First-principles data

In the lab, Al2Be3Si6O18 (P6/mcc) shows a volume of 11.63 Å³/atom (diffraction). Al$_{2}$Be$_{3}$Si$_{6}$O$_{18}$ in P6/mcc, hexagonal was studied in DFT (r2SCAN), where its volume equals 11.7 Å³/atom.
Experimentally, OsSi (P213) has a volume of 13.22 Å³/atom (diffraction). Within hybrid DFT (HSE06), FeSi-type OsSi in P213 is found to have a volume of 13.3 Å³/atom.
ZnErAsO in P4/nmm, tetragonal was studied in DFT (r2SCAN), where its volume equals 16.8 Å³/atom.
CuCoLa$_{3}$ in P$\bar{1}$, triclinic was studied in DFT (r2SCAN), where its volume equals 27.2 Å³/atom.
Within r2SCANh, ZnCa$_{4}$O$_{5}$ in I4, tetragonal is found to have a volume of 13.0 Å³/atom.
GaZn$_{2}$LiSe$_{4}$ in I$\bar{4}$2m, tetragonal was studied in DFT (r2SCAN), where its volume equals 22.9 Å³/atom.
Within DFT (r2SCAN), NaBa2IO6 in Fm-3m is found to have a volume of 14.5 Å³/atom.
Experimentally, Mn6Ni16P7 (Fm-3m) has a volume of 11.57 Å³/atom (diffraction). Within DFT (r2SCAN), Mn6Ni16P7 in Fm-3m is found to have a volume of 11.2 Å³/atom.
Within DFT (r2SCAN), AlCuGeS$_{4}$ in I$\bar{4}$, tetragonal is found to have a volume of 20.4 Å³/atom.
Within DFT (r2SCAN), BeMgO$_{2}$ in P3$_{1}$21, trigonal is found to have a volume of 8.7 Å³/atom.
LiNa$_{4}$F$_{5}$ in Immm, orthorhombic was studied in DFT (r2SCAN), where its volume equals 11.4 Å³/atom.
Ba4Bi2O in I4/mmm was studied in r2SCAN+rVV10, where its volume equals 36.9 Å³/atom.
Y$_{3}$ONS$_{2}$ in C2/m, monoclinic was studied in DFT (r2SCAN), where its volume equals 19.4 Å³/atom.
Within r2SCAN+U, CdFeS$_{2}$O$_{8}$ in C2/m, monoclinic is found to have a volume of 12.4 Å³/atom.
Within DFT (r2SCAN), Mo2MnB2 in P4/mbm is found to have a volume of 10.7 Å³/atom.
Within DFT (r2SCAN), CaTi2Bi2O in P4/mmm is found to have a volume of 22.3 Å³/atom.